Ga2SiTe in I-42d (+2% uniaxial strain along [001]) was studied in r2SCAN (remark: without LO-TO splitting), where its ω_max(Γ) equals 405 1/cm.
Within r2SCAN, ZnHg4SSeTe3 in Cm is found to have an average distance from the Zn site to its 4 nearest neighbors of 2.525 angstrom.
Within PBEsol, In3Li in Pm-3m is found to have an atomic volume of 22.5 Å³/atom.
Within PBEsol, In6NP4As in R3 (+2% biaxial strain in the (0001) plane, other dimensions held) is found to have a lowest zone-centre optic mode frequency (negative when imaginary) of 52.80 1/cm.
Within SCAN+rVV10, molybdenum triboride (MoB3) in R-3m is found to have an atomic volume of 9.1 Å³/atom.
Zn3S2Te in I-4m2 was studied in Stillinger-Weber (force field), where its elastic tensor component C44 equals 26.63 GPa, its Voigt-Reuss-Hill Poisson ratio ν_VRH equals 0.354, its longitudinal sound velocity vl (polycrystalline) equals 5.229 km s⁻¹, its vt (polycrystal) equals 2.484 km s⁻¹ and its elastic Debye temperature θD equals 293.4 K.
Au5Ag in Cmmm (-1% uniaxial strain along [010]) was studied in BEEF-vdW, where its DOS near EF (about ±0.2 eV) equals 0.301 states/eV per atom, its strain energy per atom equals 0.227 meV per atom and its axial stress under uniaxial loading (tensile positive) equals -0.233 GPa.
Na2HgSiS4 in I-42m was studied in HISS (remark: without LO-TO splitting), where its ω_max(Γ) equals 553 1/cm.
Within PBEsol, Au7Sn in Fm-3m (on the lattice of Pt7Sn) is found to have a DOS near EF (about ±0.2 eV) of 0.292 states/eV per atom.
Within PBEsol, In2Al5As4Sb3 in R3m (remark: without LO-TO splitting) is found to have an ω_max(Γ) of 361 1/cm.
TaV2N3 in P4/mmm was studied in PBEsol+DMFT, where its computed bandgap energy equals 0.00 eV.
Experimentally, GaP0.6As0.4 (alloy, F-43m) has a smallest direct gap of 2.16 eV (polycrystal, 1e+17 carriers per cm³, 300 K, electroreflectance). Within LDA, ordered GaP0.6As0.4 in I-4m2 is found to have a computed smallest direct gap of 1.188 eV.
Within PBEsol, Li2GaRhO4 in P2/m (remark: without LO-TO splitting) is found to have an ω_max(Γ) of 554 1/cm.
Within PBEsol, SrO in P42/mnm (on the lattice of BaO) is found to have a lowest zone-centre optic mode frequency (negative when imaginary) of 64.44 1/cm.
TiRh5 in Cmmm was studied in MACE-MPA-0 (machine-learned potential), where its formation energy equals -0.41 eV atom⁻¹.
Within r2SCAN, ordered KI1.5Cl0.5 in P-1 is found to have a Voigt–Reuss–Hill shear modulus of 4.13 GPa, a Young's modulus (Voigt–Reuss–Hill average) of 10.77 GPa, a highest zone-center phonon frequency of the computed cell of 234.9 1/cm, a Voigt-Reuss-Hill Poisson ratio ν_VRH of 0.303, a longitudinal sound velocity vl (polycrystalline) of 2.205 km s⁻¹ and a vt (polycrystal) of 1.171 km s⁻¹.
Experiment gives unstrained Ba2As (I4/mmm) a volume of 38.07 Å³/atom (diffraction). Within PBEsol, Ba2As in I4/mmm (-1.5% biaxial strain in the (100) plane) is found to have an atomic volume of 34.9 Å³/atom.
Sr2Ga2Si2PN5 in P1 was studied in r2SCAN, where its effective mass of electrons equals 0.41 m_e.
Within TM, Zr2Se in P6_3/mmc (+0.5% biaxial strain in the (11-20) plane) is found to have a computed bandgap energy of 0.00 eV.
Within HSE06, Mg2Rh3In in Cmmm (-0.75% uniaxial strain along [100]) (remark: without LO-TO splitting) is found to have an ω_max(Γ) of 308 1/cm.
Within r²SCAN+D3(BJ)-ATM, Ba4SnSiO8 in Pm is found to have a formation energy of -2.81 eV atom⁻¹.
In2Ga3P2As3 in Imm2 (-2% biaxial strain in the (001) plane) was studied in optB88-vdW, where its atomic volume equals 24.7 Å³/atom.
In experiments on unstrained CuAlSe2 (I-42d), the volume is 21.54 Å³/atom (diffraction). CuAu-ordered copper aluminium diselenide in P-4m2 (-1.6% uniaxial strain along [110]) was studied in PET-MAD-S 1.6+D3(BJ) (machine-learned potential), where its atomic volume equals 21.1 Å³/atom.
SrCuSi in P4/nmm was studied in r2SCAN, where its computed bandgap energy equals 0.00 eV.
In experiments on MgF2 (Pa-3), the bulk modulus is 123 GPa (PdF2 type). MgF2 in Pa-3 was studied in PET-OMAD-S (machine-learned potential), where its bulk modulus B equals 105 GPa.
Sr2AuSb in P4/mmm was studied in PET-OMat-S (machine-learned potential) (remark: without LO-TO splitting), where its ω_max(Γ) equals 136 1/cm.
Within PET-OMat-S+D3(BJ) (machine-learned potential), CsKBe2Br6 in Cm is found to have a formation energy of -1.59 eV atom⁻¹.
Within PET-OMAD-S (machine-learned potential), Sr3Li2Mg2P4 in P-3m1 is found to have an atomic volume of 22.0 Å³/atom.
Ta2CoAl3 in R-3m (at 5 GPa) was studied in LDA, where its atomic volume equals 13.7 Å³/atom.
Within r2SCAN, YOs2Al2B in P4/mmm is found to have an atomic volume of 16.0 Å³/atom.
GaAl6P4As3 in R3m (+2% biaxial strain in the (11-20) plane) was studied in LDA, where its computed smallest direct gap equals 1.263 eV.
titania (TiO2) in Pmmn was studied in PBEsol, where its lowest zone-centre optic mode frequency (negative when imaginary) equals 100.9 1/cm.